Computed values

Calculations on the neutral oxygen interstitial in trigonal GeSi4C (space group P3m1, trigonal) (supercell of 24 atoms) with r2SCAN meta-GGA yield a N(E) within ~0.4 eV of E_F of 0.072 states/eV per atom.
With DFT (PBE), we obtain for trigonal PbSn2SSe2 (10-10) (space group P-3m1, trigonal) (thickness t = 3.6 Å) a specific surface energy of 0.43 J m⁻².
Calculations on trigonal ordered W0.5Mo0.5N (11-20) (space group P3m1, trigonal) (thickness t = 7.3 Å) with MACE-MPA-0 (machine-learned potential) yield a specific surface energy of 1.37 J m⁻².
With r2SCAN meta-GGA, we obtain for the (100) surface of HfZr5Au2Ag (space group Fmm2) (6.9 Å film) a N(E) within ~0.2 eV of E_F of 1.329 states/eV per atom.
With MACE-MPA-0 (machine-learned potential), we obtain for tetragonal aluminium niobate (space group I-4m2, tetragonal) a volume of 12.0 Å^3/atom.
Calculations on the (11-20) surface of Ga2S3 (space group R-3) (6.2 Å film) with PET-OMat-S (machine-learned potential) (remark: doubtful: the cells may differ in a second way, such as a distortion that only some of them made, so their differences needn't come from the stated change) yield a specific surface energy of -0.09 J m⁻².
Calculations on tetragonal bismuth oxyselenide (space group I4/mmm, tetragonal) with DFT (PBE) yield an elastic tensor component C44 of 7.85 GPa and a ν_H of 0.360. In experiments on it, the Poisson's ratio is 0.36.
With DFT (PBE), we obtain for rhombohedral InGaAl2P4 (11-20) (space group R3m, rhombohedral) (thickness t = 5.9 Å) a CBM depth below vacuum of 5.07 eV.
With DFT (PBE), we obtain for the (010) surface of VO2 (space group Pnma) (5.8 Å film) a net magnetic moment μ of 0.33 μB per atom.
Calculations on the (11-20) surface of NbSiC2 (space group P63mc) (8.0 Å film) with DFT (PBEsol) yield a mean nearest-neighbor separation of 1.902 Å, a slab thickness between the outermost nuclei of 6.584 Å and a separation of the closest pair of atoms of 1.811 Å.
Calculations on a slab cut parallel to the (001) plane of AuCu5 (~13 Å slab cut parallel to {111} of the cubic parent structure, with Ni occupying the outermost Cu sites) with DFT (PBE) yield a WF of 5.04 eV.
With r2SCAN meta-GGA, we obtain for tetragonal In3P2As (space group I4/mmm, tetragonal) a heat of formation of -0.10 eV atom⁻¹.
With DFT (PBEsol), we obtain for a 2D sheet of rhombohedral GeBi2Te4 (space group R-3m, rhombohedral) (2 layers thick) a CBM depth below vacuum of 4.32 eV.
With DFT (PBEsol), we obtain for KH2OBr2Cl (space group Pc) an average electron effective mass of 1.77 m_0.
With DFT (PBEsol), we obtain for a 2D sheet of Nb3SnSe5S3 a heat of formation of -0.69 eV atom⁻¹.
With DFT-LDA, we obtain for trigonal MnTiSb2 (11-20) (space group P-3m1, trigonal) (thickness t = 4.0 Å) a N(E) within ~0.2 eV of E_F of 0.644 states/eV per atom, a near-E_F spin polarization of -3.14 % and a max. atomic spin moment m_s of 3.589 μ_B.
With GFN1-xTB (tight binding), we obtain for P substituting for Sn in Si4Ge3Sn (space group P3m1) (1 in 4) a N(E) within ~0.4 eV of E_F of 0.180 states/eV per atom.
With PW91, we obtain for the (101) surface of CuO (space group P42/mmc) (10.2 Å film) a WF of 5.63 eV. Measurements on CuO (C2/c) find a work function of 5.34 eV (photoemission).
Calculations on orthorhombic Ni2Cu3 (space group Immm, orthorhombic) with PET-OMat-S (machine-learned potential) yield a G_H of 68.97 GPa and an isotropic Young's modulus in the Voigt–Reuss–Hill (VRH) scheme of 181.9 GPa.
With DFT (PBEsol), we obtain for monoclinic Sn2Ge2Se2STe (space group Pm, monoclinic) a hole effective mass (harmonic mean over directions) of 0.272 m_0.
With r²SCAN+D3(BJ)+SOC, we obtain for the (110) surface of zinc-blende GaAs (space group F-43m) (8.1 Å film) a CBM depth below vacuum of 3.88 eV. In the lab, it shows an electron affinity of 4.07 eV (single crystal, (110) face, photoelectric threshold minus gap).
With r2SCAN meta-GGA, we obtain for rhombohedral Ga5PAs2Sb2 (11-20) (space group R3m, rhombohedral) (thickness t = 4.1 Å) a calculated band gap E_g of 1.58 eV.
Calculations on YScN2 (space group P4/mmm) with SevenNet-0+D3(BJ) (machine-learned potential) yield a K_0 of 196 GPa.
With DFT (PBEsol), we obtain for tetragonal In5P2As2Sb (100) (space group I-4m2, tetragonal) (thickness t = 4.3 Å) a calculated band gap E_g of 1.08 eV.
With DFT (PBEsol), we obtain for trigonal CaCuAlSb2 (space group P3m1, trigonal) a heat of formation of -0.37 eV atom⁻¹.
Calculations on LaY3Al4O12 (space group Im-3m) with MACE-MPA-0+D3(BJ) (machine-learned potential) yield a heat of formation of -3.49 eV atom⁻¹.
Calculations on Si substituting for Al in rhombohedral BiAlO3 (space group R3c) (1 in 8) with DFT (PBE) yield a calculated maximum bandgap in the neighbourhood of the Fermi energy of 2.646 eV and a calculated highest occupied to lowest unoccupied eigenvalue gap of 0.000 eV.
With TPSS, we obtain for trigonal ordered CdSe0.5Te0.5 (11-20) (space group P3m1, trigonal) (thickness t = 4.4 Å) (remark: doubtful: it includes the strain energy of another functional's geometry) a specific surface energy of 0.15 J m⁻².
Calculations on tetragonal HfGeSi2O8 (space group I-4m2, tetragonal) with rSCAN yield a calculated band gap E_g of 2.08 eV.
With DFT (PBE), we obtain for wurtzite boron monophosphide (11-20) (thickness t = 8.0 Å) a mean nearest-neighbor separation of 1.913 Å, a slab thickness between the outermost nuclei of 6.531 Å and a separation of the closest pair of atoms of 1.865 Å.
With DFT (PBEsol), we obtain for orthorhombic bismuthyl bromide (space group Pnma, orthorhombic) an average ε_∞ of 6.742 and a static refractive index n(0) averaged over directions of 2.596. Experiment gives BiOBr (layered BiOBr, P4/nmm) a refractive index of 2.2 (nanostructure, at 1550 nm, in the basal plane, spectral ellipsometry).
With r²SCAN+rVV10, we obtain for HfTi4N5 (space group Immm) a N(E) within ~0.4 eV of E_F of 0.393 states/eV per atom.